Benchmark for ZnGa2O4 (Fd-3m)

Lattice thermal conductivity at 300 K. Calculations give 18.52 W/(m K) with Boltzmann equation in PET-OMat, on a structure that the potential relaxed and DFT didn't, by the Boltzmann equation in a learned potential and 21.1 W/(m K) with Boltzmann equation in PET-MAD, on a structure that the potential relaxed and DFT didn't, by the Boltzmann equation in a learned potential. Experiment gives 22.1 W/(m K) (thermal conductivity, single crystal, 295 K, laser flash diffusivity).